compound, symmetry, case, method, remark, result, measured
AuBiS2, R-3m, -1.5% biaxial strain in the (0001) plane, WC, without LO-TO splitting, highest zone-center phonon frequency 392 cm-1, -
Rh3Ga, Pm-3m, -, r²SCAN, -, volume 13.8 Å³/atom, -
anti-CdI2-type W2C, -, -, PET-MAD-S 1.6 (machine-learned potential), -, lowest optical phonon at the zone centre (negative if imaginary) 122.5 cm⁻¹, -
hexagonal Al1 C2 Ge1 Nb4, "P-6m2, No. 187", -, r²SCAN, -, formation energy -0.61 eV/atom, -
yuanjiangite (AuSn), -, -, r²SCAN, -, volume 23.0 Å³/atom, volume = 22.35 Å³/atom (diffraction)
rhombohedral Cd3 Mg1 S4, "R3m, No. 160", -4.5% (10-10) biaxial strain, HISS, without LO-TO splitting, highest zone-center phonon frequency 396 cm-1, -
tetragonal Au2 O4 Sr1, "I41/a, No. 88", -, r²SCAN+D3(BJ), -, calculated smallest direct gap 2.005 eV, -
SrAl2Te4, I422, -0.75% biaxial strain in the (001) plane, r²SCAN, without LO-TO splitting, highest zone-center phonon frequency 352 cm-1, -